Simulation summary

Mn3Pd5 (#65), (221) facet, Mn3Pd5 termination above Mn3Pd5; r²SCAN; moment within spheres of topmost atoms (Mn): 4.27 μB
Zn2Ge2AsP3 (#5), iron-for-zinc substitution, in the growth that favours it most; r²SCAN with HSE06 band edges; formation energy with Fermi level in mid gap: 1.11 eV
SiO2 (#154), Pt(i) migration, α-quartz, charge state 0; r²SCAN; migration barrier (along [0 0 1]): 0.49 eV; upper bound on the migration barrier (in all three dimensions): 1.19 eV
Ba3(BO3)As (P63/mmc), (11-24) surface, ending in BaO over BaBOAs; r²SCAN; surface energy: 0.7 J/m2
baddeleyite-type HfO2, barium-for-hafnium substitution neighboring an indium-for-hafnium substitution; HSE06 (remark: the host may rearrange around Ba_Hf–In_Hf(-1)); metastable transition level above valence band (-1/-2): 2.09 eV; metastable transition level below conduction band (-1/-2): 3.59 eV
LaSeCl (#62), (100) facet, Se termination above Cl, from the bulk band edges; HSE06; ionization energy: 7.1 eV
Ba2TiOF6 (#9), barium vacancy defect, site 4a at 0 0.12 0, in the growth that favours it most; r²SCAN with HSE06 band edges (remark: further charges may be stable); formation energy with Fermi level in mid gap: 2.85 eV
Ca3MgNi2 (C2/m), (201) surface, ending in Ca over Mg and 2 Ni and, on the other side, ending in Ca over Ca and Ni; r²SCAN+rVV10; mean surface energy: 0.67 J/m²; mean tensile surface stress averaged over directions: 0.0 N/m
AgMg2InS4 (#121), silver vacancy defect, in the growth that favours it most; r²SCAN with HSE06 band edges (remark: further charges may be stable); formation energy with Fermi level in mid gap: 0.75 eV
Na2PtH6 (#225), sodium vacancy defect, in equilibrium with the phases into which the crystal would decompose; r²SCAN with HSE06 band edges (remark: further charges may be stable); formation energy with Fermi level at valence band top (charge +1): 1.29 eV; formation energy with Fermi level at valence band top (charge 0): 2.99 eV; formation energy with Fermi level at valence band top (charge -1): 5.02 eV
BaSb2O6 (P-31m), Si on Sb's site, in the growth that favours it most; r²SCAN with HSE06 band edges (remark: further charges may be stable); formation energy with Fermi level in mid gap: 2.31 eV
perovskite CrPuO3; r²SCAN; energy of formation: -3.0 eV/atom
rutile SnO2 (#136), tantalum-for-tin substitution, in the growth that favours it most; r²SCAN with HSE06 band edges (remark: further charges may be stable); formation energy with Fermi level at valence band top (charge +1): -2.73 eV; formation energy with Fermi level at valence band top (charge 0): 0.09 eV
CaAlO(BO3) (#37), (110) facet, Ca termination above O and B, from the bulk band edges; r²SCAN; electron affinity: 0.4 eV
CaV4O8 (#8), (10-1) facet, a half layer of Ca termination above O; r²SCAN; mean surface energy: 0.72 J/m²; mean tensile surface stress averaged over directions: 1.4 N/m
PrYbSe3 (#63), (021) facet, a half layer of Yb termination above Se; r²SCAN+rVV10; surface energy: 0.9 J/m2
BaYMn2O5 (#123); r²SCAN; net moment: 0.0 μB/atom; vs expt.: BaYMn2O5 (P4/nmm): saturation moment per atom = 0.1056 μB (powder, magnetization)
wurtzite GaN (#186), tin-for-gallium substitution neighboring a tin-for-gallium substitution; HSE06 (remark: at or just beyond a band edge in HSE06); transition level above valence band (+1/0): 3.19 eV; transition level below conduction band (+1/0): 0.01 eV
W2MoSe6 (#187), selenium antisite on the molybdenum site; HSE06; transition level above valence band (+1/0): 0.17 eV; transition level below conduction band (+1/0): 1.36 eV; transition level above valence band (0/-1): 0.72 eV; transition level below conduction band (0/-1): 0.81 eV; transition level above valence band (-1/-2): 1.49 eV; transition level below conduction band (-1/-2): 0.04 eV
SrMnSbF (#129), (101) facet, Sb termination above MnF; r²SCAN; filled surface states above valence top: 0.49 eV; tensile surface stress averaged over directions: 0.3 N/m
SnS (#36), (150) facet, Sn termination above S and Sn, from the bulk band edges; HSE06; ionization energy: 4.6 eV; vs expt.: SnS (Pnma): ionisation energy = 4.71 eV (single crystal, 300 K, XPS)
MgHgZn2Se4 (#121), magnesium vacancy defect; r²SCAN+rVV10 with HSE06 band edges (remark: further charges may be stable); unpaired electrons (charge +2): 0.00; unpaired electrons (charge 0): 0.00; unpaired electrons (charge -1): 1; unpaired electrons (charge -2): 0.00
L-Mg2NF, (100) facet, Mg2NF termination above Mg2NF; r²SCAN; outer atoms move out from slab middle (N): -0.01 Å; outer atoms move out from slab middle (F): 0.14 Å
monoclinic CsHSO4, (100) facet, O termination above H, from the bulk band edges; HSE06; electron affinity: 0.9 eV